SrPdO3 (C2/m), +2% biaxial strain in the (010) plane, other dimensions held by PBEsol => calculated minimum vertical band gap 1.539 eV
K$_2$O (#62) by HSE06 => calculated minimum vertical band gap 3.669 eV
In$_2$Cd$_2$O$_5$ (#160), at the lattice parameters of Zn$_2$In$_2$O$_5$ by HSE06 => calculated minimum vertical band gap 1.930 eV
cubic CaSiO$_3$ perovskite (#221) by AK13 => calculated minimum vertical band gap 6.010 eV
AlScZnSe$_3$Te (#1) by r²SCAN => calculated minimum vertical band gap 1.859 eV
K2PtS2 (Cmc21) by HSE06 => calculated minimum vertical band gap 2.924 eV
Cs2AgAuTe2 (P-6m2) by r2SCAN50 => calculated minimum vertical band gap 2.655 eV
CuMn2InS4 (I-42m), on the lattice of CuMn2InSe4 by HSE06 => calculated minimum vertical band gap 2.032 eV, maximum local spin moment 4.577 μB
Al$_4$InSbAs$_4$ (#160) by r2SCAN+rVV10 => calculated minimum vertical band gap 1.042 eV
LiNbO3-type TiZnO$_3$ (#161), (0001) plane strained biaxially by -1.5% by DD-r2SCANH => calculated minimum vertical band gap 5.006 eV [observed: unstrained TiZnO3 (R-3): band gap 3.1 eV]
PbGe$_2$SeTe$_2$ (#156) by rVV10 => calculated minimum vertical band gap 0.809 eV
RbBe2BO3F2 (R32) by PBEsol => calculated minimum vertical band gap 6.083 eV [observed: optical gap 8.18 eV (UV absorption edge)]
MgCd$_4$S$_4$Se (#160) by PBEsol => calculated minimum vertical band gap 0.824 eV
K$_5$H$_4$F (#166), +3.6% [0001]/[11-20] shear strain by r2SCAN+D3(BJ) => calculated minimum vertical band gap 4.116 eV
CdSb2PbO6 (R3) by r2SCAN+rVV10 => calculated minimum vertical band gap 2.005 eV
GaCuSSe (#24), at the lattice parameters of CuInSSe by r2SCAN+D4 => calculated minimum vertical band gap 0.393 eV [observed: unstrained GaCuSSe (I-42d): optical gap 1.92 eV (absorption)]
Al$_2$GaP$_2$As (#119), (001) plane strained biaxially by +4.5% by HSE06 => calculated minimum vertical band gap 1.780 eV
MoCl6 (P-31m), at 1 GPa by HSE06+D3 => calculated minimum vertical band gap 1.889 eV
Mg$_3$HgSe$_3$Te (#156) by B3LYP+SOC => calculated minimum vertical band gap 1.196 eV
baddeleyite-type HfO$_2$ by PBE0 => calculated minimum vertical band gap 6.498 eV [observed: smallest direct gap 5.61 eV (monoclinic, powder, 300 K, diffuse reflectance)]
ZnLu2O4 (Fd-3m) by HSE06 => calculated minimum vertical band gap 4.184 eV
Ca$_2$STe (#160) by HSE06 => calculated minimum vertical band gap 3.152 eV
GaCo$_2$LiO$_4$ (#121) by r²SCAN => calculated minimum vertical band gap 1.355 eV
KNa2POS3 (Cm), +3% biaxial strain in the (001) plane by HSE06 => calculated minimum vertical band gap 4.343 eV
Sn$_2$AgCuSc$_2$S$_6$ (#8) by CAM-B3LYP => calculated minimum vertical band gap 4.670 eV
fergusonite NbLuO$_4$, +2.4% axial strain in the [100] direction by HSE06 => calculated minimum vertical band gap 5.374 eV
InN (F-43m), +1.6% biaxial strain in the (001) plane by HSE06 => calculated minimum vertical band gap 0.415 eV [observed: unstrained InN (zincblende, F-43m): band gap 0.61 eV (direct)]
Bi$_2$MgO$_4$ (#12) by HSE06 => calculated minimum vertical band gap 3.735 eV
KCsH$_2$I$_4$ (#97) by PBEsol => calculated minimum vertical band gap 3.747 eV
Ga$_3$InP$_4$ (#215), at the lattice parameters of InGa$_3$As$_4$ by PBEsol0 => calculated minimum vertical band gap 2.061 eV
TlNO3 (R3m) by LC-ωPBE => calculated minimum vertical band gap 9.806 eV
Hg$_2$Cd$_2$STe$_3$ (#25) by HSE06 => calculated minimum vertical band gap 0.624 eV